Calculated properties

At the LDA level, C4H6N2S2Sn (space group Pmmn) shows a calculated smallest direct gap of 3.761 eV. According to optB88-vdW, Al2B3In2N7 (space group Imm2) (remark: doubtful: it includes the strain energy of another functional's geometry) has a formation energy of -0.8 eV per atom. At the r2SCANh level, PtS8TiZr2 (space group P2/m) (ε_[010] = +2.4%, uniaxial) shows a calculated smallest direct gap of 1.396 eV. According to HSE06, F4K2O2Ru (space group C2/m) has a density of 3.461 g/cm³, a mean distance to the nearest neighbour of 2.076 Å and a β of the conventional cell of 92.38 °. At the PET-OMat-S (machine-learned potential) level, Ag2Cu2Zn (space group R-3m) shows a bulk modulus of 105 GPa. According to PBEsol, CPbZr2 MAX phase has a formation energy of -0.8 eV per atom. At the r2SCAN+rVV10 level, MoReSe4 (space group Cmm2) shows a formation energy of -0.5 eV per atom. According to HSE06, CsCuF6 (space group R-3) (on the lattice of CsAuF6) (remark: doubtful) has a mean electron effective mass of 3.78 electron masses. According to PET-OMat-S (machine-learned potential), uranium monoantimonide (space group Pm-3m) has a volume of 26 Å³ per atom. Experimentally, USb (Fm-3m) has a volume of 29.85 Å³/atom (diffraction). At the MACE-MPA-0 (machine-learned potential) level, Bi2NiRuTi2 (space group I-42d) shows a lowest optical phonon at the zone centre (negative if imaginary) of 65.32 cm⁻¹. At the PBEsol+DMFT level, AgMoZr2 (space group P4/mmm) shows a largest lasting moment of a d shell in the paramagnet of 0.097 μB, a largest instantaneous moment of a d shell of 1.710 μB and a mass enhancement of the quasiparticles of 1.036. At the LAK level, Ga5N3O3 (space group Pmm2) (remark: doubtful: it includes the strain energy of another functional's geometry) shows a formation energy of -1.3 eV per atom. According to HSE06, CuDyOSe (space group P4/nmm) has a net magnetic moment of 1.2 μB per atom. According to r2SCAN+rVV10, CrS8TiZr2 (space group P-3m1) has a density of states within about 0.4 eV of the Fermi level of 0.221 states/eV per atom, a spin polarisation near the Fermi level of 55.03 % and a largest spin moment on one atom of 2.894 μB. At the r2SCAN level, Ni5InP (space group P4/mmm) shows a formation energy of -0.3 eV per atom. At the HISS level, FePb2C6As6 (space group P-31m) shows a density of states within about 0.4 eV of the Fermi level of 0.337 states/eV per atom.